DFT results

Formula	Symmetry	System	Method	Remark	Result	measured
AuZn₃	P6̄m2	-	MACE-MPA-0 (machine-learned potential)	without LO-TO splitting	highest-frequency Γ mode without LO–TO splitting 174 cm-1	-
Sc3AlN4	Pmmm	+1.5% biaxial strain in the (100) plane, other dimensions held	TPSS	-	theoretical band gap Eg 0.44 eV	-
MnVP₂	Pmn2₁	uniaxially strained by -1% along [100]	RPBE	-	electronic DOS in a window of about ±0.2 eV centered on the Fermi energy 0.756 states/eV per atom	-
ordered ZnSe₀.₅Te₀.₅	P4̄m2	(100)-plane biaxial strain: +1%, cell clamped out of plane	PBEsol	-	mean nearest-neighbor separation 2.520 Å; shortest Te–neighbor distance in the first coordination shell 2.614 Å; longest center-to-vertex distance in the Te coordination polyhedron 2.619 Å	-
BaSrHf₂O₆	Cmmm	-	r2SCAN	-	electron band mass 0.50 m_0	-
NbMoSe4	P-6m2	+0.75% biaxial strain in the (0001) plane	PBEsol	-	electronic DOS in a window of about ±0.2 eV centered on the Fermi energy 0.473 states/eV per atom	-
SiNbAlC	P3̄m1	-	PET-OMat-S (machine-learned potential)	-	VRH shear modulus G 30.72 GPa; Hill-averaged Young's modulus 85.53 GPa; C11 252.5 GPa; C12 88.11 GPa; C13 70.80 GPa; C33 230.4 GPa	-
ordered W₀.₅Mo₀.₅O₃	P2₁	(001)-plane biaxial strain: -2%	HSE06@PBE	-	theoretical direct band gap 3.160 eV	-
GaAl2PAs2	P3m1	+1% uniaxial strain along [0001]	PBEsol	-	cell length a 3.956 Å; cell parameter along the c axis 9.795 Å; crystallographic density Dx 3.809 g/cm^3; mean nearest-neighbor separation 2.417 Å; shortest Al–neighbor distance in the first coordination shell 2.387 Å; longest center-to-vertex distance in the Al coordination polyhedron 2.472 Å	-
BTaC2	P3m1	-	r2SCAN	-	crystallographic density Dx 8.597 g/cm^3; mean nearest-neighbor separation 1.859 Å; cell length a 3.061 Å; cell parameter along the c axis 10.27 Å; mean distance d_avg of the 4 nearest atoms from the Ta site 2.036 Å	-
InGaSSe	-	isolated sheet	PBEsol	-	harmonic average of the effective mass of holes over crystal directions 2.865 m_0	-
Ag₂PtZn	P4/mmm	-	PBEsol	-	crystallographic density Dx 12.75 g/cm^3; mean nearest-neighbor separation 2.721 Å; cell length a 3.295 Å; cell parameter along the c axis 5.712 Å; mean distance d_avg of the 10 nearest atoms from the Ag site 2.758 Å	-
PbSnTe₂	Pmma	(001)-plane biaxial strain: -0.5%	r2SCAN	-	average volume per atom 34.1 Å³/atom	-
2H-InAs	-	(0001)-plane biaxial strain: -2%	PBEsol	-	E_strained − E_unstrained 9.037 meV/atom; mean in-plane stress σ∥ (positive = tensile) -2.504 GPa	-
PtZn₂	Fm3̄m	-	PBE	-	E_form -0.35 eV atom⁻¹	-
WMoSe₂Te₂	P6̄m2	uniaxially strained by +1.5% along [11̄00]	PBE+rVV10L	doubtful	harmonic average of the effective mass of holes over crystal directions 0.876 m_0	-
CsCl-type NiMn	-	-	LDA	-	magnetic moment 2.05 μB per atom	-
SiGe	P3m1	at 1 GPa	PBE	-	average volume per atom 21.8 Å³/atom	-
Be₂Ir₄GaAl	R3̄m	-	LDA	-	electronic DOS in a window of about ±0.2 eV centered on the Fermi energy 0.279 states/eV per atom	-
InGaN2	P3m1	-	SevenNet-0 (machine-learned potential)	-	E_form -0.16 eV atom⁻¹	-
BaZn₂Sn₂	P4/nmm	(001)-plane biaxial strain: +2%, cell clamped out of plane	PBE+D3(BJ)	-	theoretical band gap Eg 0.00 eV	-
ordered Ge₀.₇₅Sn₀.₂₅	P3m1	-	SCAN	-	electronic DOS in a window of about ±0.2 eV centered on the Fermi energy 0.071 states/eV per atom	-
cubic perovskite CaHfO3	Pm-3m	at 1.5 GPa	r2SCAN	doubtful	harmonic average of the effective mass of holes over crystal directions 1.254 m_0	-
CeGa₂Al₂	I4/mmm	-	SevenNet-0 (machine-learned potential)	-	average volume per atom 19.8 Å³/atom	-
WP2	Cmc21	+1% biaxial strain in the (100) plane	CHGNet 0.3.0 (machine-learned potential)	-	E_strained − E_unstrained 0.755 meV/atom; mean in-plane stress σ∥ (positive = tensile) 0.864 GPa	-
ordered TaW₀.₅Mo₁.₅	Amm2	sheared by +6.75% between the [001] and [100] axes	EAM (force field)	-	E_strained − E_unstrained 25.76 meV/atom; τ 7.552 GPa	-
β-pyrochlore CsOs₂O₆	-	at 9 GPa	MACE-MPA-0 (machine-learned potential)	-	average volume per atom 14.1 Å³/atom	-
ordered In₀.₅Al₀.₅N	P3m1	in the unit cell of GaAlN₂	r2SCAN	-	harmonic average of the effective mass of holes over crystal directions 0.671 m_0	-
SnSiO4	P21	-	MACE-MPA-0+D3(BJ) (machine-learned potential)	-	average volume per atom 17.8 Å³/atom	-
AlCd2	I4/mmm	on the lattice of AlAu2	AM05	-	electronic DOS in a window of about ±0.2 eV centered on the Fermi energy 0.364 states/eV per atom	-
luberoite (Pt₅Se₄)	-	(001)-plane biaxial strain: -1.5%	PBEsol	-	average volume per atom 18.1 Å³/atom	unstrained Pt5Se4 (P21/c): volume = 18.35 Å³/atom (diffraction)
GeTe	P63mc	-	AM05	doubtful: it includes the strain energy of another functional's geometry	ΔE (vs. R3m phase) 138.1 meV/atom	-